Computed values

MgZn2O3 (magnesium zinc oxide) (P-3m1), +4.5% biaxial strain in the (0001) plane by rigid-ion Morse (force field) → volume 9.8 Å³ per atom
cubic SrTiO3 (Pm-3m) by GGA-PBE → volume 12.3 Å³ per atom [measured: volume 11.85 Å³/atom (diffraction)]
K3CrF6 (potassium chromium fluoride) (Fm-3m) by GGA-PBEsol → volume 16.5 Å³ per atom
CaCu5-type Co5La by GGA-PBE → volume 14.5 Å³ per atom [measured: volume 14.96 Å³/atom (diffraction)]
ordered InP0.5As0.5 (P-4m2), +2.25% uniaxial strain along [001] by DFT-LDA → volume 26.6 Å³ per atom
WSeS (P-6m2), -0.75% uniaxial strain along [11-20] by GFN1-xTB (tight binding) → volume 17.8 Å³ per atom
AgCuO (silver copper oxide) (Cmme) by PBE+D3 → volume 15.6 Å³ per atom
sulvanite-type TaCu3S4 (P-43m) by GGA-PBEsol → volume 20.0 Å³ per atom
Sr2HfZrO6 (strontium hafnium zirconium oxide) (Amm2) by MACE-MPA-0 (machine-learned potential) → volume 14.6 Å³ per atom
Cd2AsBr (R3m) by PBE+D3(BJ) → volume 30.8 Å³ per atom
FeRuCo2Ni2 (Pm) by GGA-PBE → volume 11.6 Å³ per atom
B2 W0.5Mo0.5 (Pm-3m) by DFT-LDA → volume 15.2 Å³ per atom